Experiment gives SnO2 (P42/mnm) a band gap of 3.6 eV (n-type).
Q: What does HSE06@PBE give for SnO2 (space group #180)?
A: The calculated lowest direct band-gap energy E_dir is 3.801 eV.

Task: estimate the r2SCAN meta-GGA result for SnSi3O8 (space group C2/m) (-2% biaxial strain in the (010) plane).
Answer: average volume per atom 8.5 Å^3/atom

Task: estimate the GGA-PBE result for GeSi5 (space group I-4m2) (-0.5% biaxial strain in the (110) plane).
Answer: elastic strain energy 0.549 meV/atom and average in-plane stress (σxx + σyy)/2 (tensile > 0) -0.813 GPa

Experiment gives BaMgC2O6 (R-3m) a = 5.022, c = 16.77 Å (diffraction). Experiment gives BaMgC2O6 (norsethite, R32) a density of 3.838 g/cm³ (298 K, X-ray).
Q: What does GGA-PBE give for BaMgC2O6 (space group R-3m) (started as R-3m)?
A: The cell parameter a is 5.079 angstrom, the unit-cell edge length c is 16.87 angstrom, the ρ_calc is 3.723 g/cm^3, the mean nearest-neighbour distance is 1.542 angstrom and the shortest distance between magnesium and a neighbouring atom is 2.078 angstrom.

Q: What does GLLB-SC give for vacancy-ordered double perovskite Cs2TeCl6 (-1% axial strain in the [110] direction) (remark: doubtful)?
A: The hole effective mass (harmonic mean over directions) is 2.287 mₑ.

Q: What does DFT-LDA give for a sheet of BaIn2Te4?
A: The electron band mass is 0.29 mₑ.

Task: estimate the optB88-vdW result for Sn3TiS4Te4 (space group #12) ([100], [010] shear strain component = +5.4%).
Answer: density of states N(E) averaged over approximately EF ± 0.4 eV 0.425 states/eV per atom, elastic strain energy 5.263 meV/atom and stress in shear 1.057 GPa

Experiment gives ZrO2 (monoclinic, P21/c) at ambient pressure a smallest direct gap of 5.3 eV (electron energy loss spectroscopy).
Q: What does HSE06@PBE give for cubic ZrO2 (space group Fm-3m) (at 6 GPa)?
A: The calculated lowest direct band-gap energy E_dir is 5.683 eV.

Task: estimate the SevenNet-0 (machine-learned potential) result for Sn2Rb2O5 (space group #123) (+1.2% axial strain in the [100] direction).
Answer: average volume per atom 17.0 Å^3/atom

Q: What does GGA-PBEsol give for SnTiSr2O6 (space group #225) ((001) plane strained biaxially by +1%) (remark: doubtful)?
A: The hole effective mass (harmonic mean over directions) is 1.086 mₑ.

Q: What does GGA-PBEsol give for a two-dimensional structure of SnO?
A: The ionisation energy is 5.46 eV.

Task: estimate the WC result for ThSi (space group #221) (remark: doubtful: it includes the strain energy of another functional's geometry).
Answer: energy difference ΔE with respect to the Pnma phase 297.6 meV/atom